Computed values

crystal; symmetry; functional; bulk modulus [GPa]; experiment
rock-salt YS; Fm-3m; RPBE; 88; bulk modulus = 93 GPa (powder, high-pressure energy-dispersive XRD)
ordered W0.25Mo0.75; P2/m; EAM (force field); 289; -
ordered In0.5Ga0.25Al0.25P; P3m1; GFN1-xTB (tight binding); 70; -
Zn6SSe5; P3m1; PET-MAD-S 1.6 (machine-learned potential); 63; -